DFT results

* SnAg₂MgS₄ (I4̄2m): TPSS (remark: doubtful: it includes the strain energy of another functional's geometry) energy of formation -0.52 eV/atom
* MgLiNaTe₂ (P3m1): r2SCAN meta-GGA density 3.658 g/cm³, mean distance to the nearest neighbour 2.854 Å, lattice constant a 4.605 Å, lattice constant c 7.649 Å, mean distance from the Te site to its first shell of neighbours 2.984 Å
* IrV (Pmma), on the lattice of CrIr: DFT-LDA density of states within about 0.2 eV of the Fermi level 1.220 states/eV per atom, mean Fermi velocity 3.063 10⁵ m/s
* In₃Pd₂ (P3̄m1): HSE06 hybrid DFT energy of formation -0.66 eV/atom; vs observed: formation enthalpy -276.1 kJ/mol, or -0.5724 eV/atom (powder, 320 K, tin solution calorimetry)